Simulation summary

At the WC level, InP (space group I4/mcm, No. 140) shows a density of states within about 0.2 eV of the Fermi level of 0.560 states/eV per atom.
At the MACE-MPA-0 (machine-learned potential) level, MoAs (space group I4₁md, No. 109) (using the NbAs cell parameters) shows a bulk modulus of 80 GPa.
At the r2SCAN level, NbTaSi₂ (space group Pmm2, No. 25) (at p = 2.5 GPa) shows a lattice constant a of 4.625 Å, a lattice constant b of 7.481 Å, a lattice constant c of 7.117 Å, a density of 8.902 g/cm³ and a mean distance to the nearest neighbour of 2.579 Å.
According to PBE, MgZnO₂ (space group P3m1, No. 156) (-0.75% uniaxial deformation along [112̄0]) has a mean electron mass of 0.27 electron masses.
At the HSEsol level, Ge₅Si₁₁ (space group Pm, No. 6) shows a computed band gap of 0.74 eV.
According to RPBE, InAl₆Sb₇ (space group R3m, No. 160) has a hole mass (harmonic mean over directions) of 0.181 m_e.
According to PBE, CrFeCuGa (space group P4mm, No. 99) has a density of states within about 0.4 eV of the Fermi level of 0.780 states/eV per atom and a largest spin moment on one atom of 3.130 μB.
According to LDA, VWS₄ (space group P3̄m1, No. 164) has a density of states within about 0.4 eV of the Fermi level of 0.381 states/eV per atom, a spin polarisation near the Fermi level of -3.45 % and a largest spin moment on one atom of 0.209 μB.
According to rev-vdW-DF2, PtTe (space group R3̄m, No. 166) has a lattice constant a of 3.986 Å, a lattice constant c of 20.21 Å, a density of 11.56 g/cm³ and a mean distance to the nearest neighbour of 2.621 Å. When PtTe (R-3m) is measured, a = 3.963, c = 19.983 Å (ZrCl type, monoclinic structure described in idealised rhombohedral symmetry, hexagonal axes).
According to PET-OMAD-S+D3(BJ) (machine-learned potential), SiS2-type BeBr₂ (remark: without LO-TO splitting) has a top optical phonon of 604 cm⁻¹. Experiment gives it a highest zone-centre phonon of 585 cm⁻¹ (powder, Raman spectroscopy).
At the PBEsol level, Y₃Ga₂N₅ (space group C2/m, No. 12) shows a mean electron mass of 0.39 electron masses.
According to PBE0@PBE, CsSrCl3 (space group Cm) has a computed band gap of 7.19 eV.
According to r2SCAN, AgFe₂Al₃O₈ (space group R3m, No. 160) has a largest spin moment on one atom of 4.040 μB.
According to PBEsol, a 2D sheet of CoTe has a mean distance to the nearest neighbour of 2.452 Å, a height between the outermost atoms of 3.252 Å, a lattice constant a of 3.671 Å and a mean distance from the Co site to its 8 nearest neighbours of 2.524 Å.
According to PBE, Pt₅Ni₃Ge₂Si₆ (space group Pm, No. 6) has an energy of formation of -0.54 eV per atom.
According to LDA, Ge₂SnMgO₄ (space group P4mm, No. 99) (at p = 6 GPa) has a computed band gap of 1.00 eV.
According to PW91, Ga4PAs3 (space group R3m) (-4.5% uniaxial strain along [0001]) has a mean electron mass of 0.11 electron masses. In experiments on GaP0.25As0.75 (alloy, F-43m), the electron mass is 0.15 m_e (5.7e+18 carriers per cm³, 300 K, n-type, reflectivity and Faraday rotation).
According to LDA, Co₃GeSnS₂ (space group R3̄m, No. 166) (spin-polarized, FM) has a density of states within about 0.4 eV of the Fermi level of 0.581 states/eV per atom.
At the PBEsol level, InSe (space group Pnnm) (on the lattice of InS) shows a lowest optical phonon at the zone centre (negative if imaginary) of 30.80 cm⁻¹.
At the rVV10 level, Sr₂ScNbO₆ (space group I4/m, No. 87) (+3% uniaxial deformation along [100]) (remark: doubtful: the result may have an error that comes from the set-up or the analysis) shows a mean electron mass of 0.77 electron masses.
According to PBEsol, Ta2In3 (space group P4/m) has an elastic constant C33 of 175.4 GPa and an elastic constant C44 of 63.14 GPa.
At the PBEsol level, rutile SnO2 (space group P42/mnm) (+1% biaxial strain in the (001) plane) shows a computed band gap of 0.47 eV. As measured, unstrained SnO2 (P42/mnm) has a band gap of 3.5 eV (approximate).
At the GFN1-xTB (tight binding) level, GeSi₉ (space group I4̄, No. 82) (under biaxial strain of -0.8% in the (001) plane) shows a computed smallest direct gap of 0.858 eV.
At the vdW-DF-C09 level, Zn2Al2S5 (space group P-3m1) shows a computed band gap of 0.32 eV.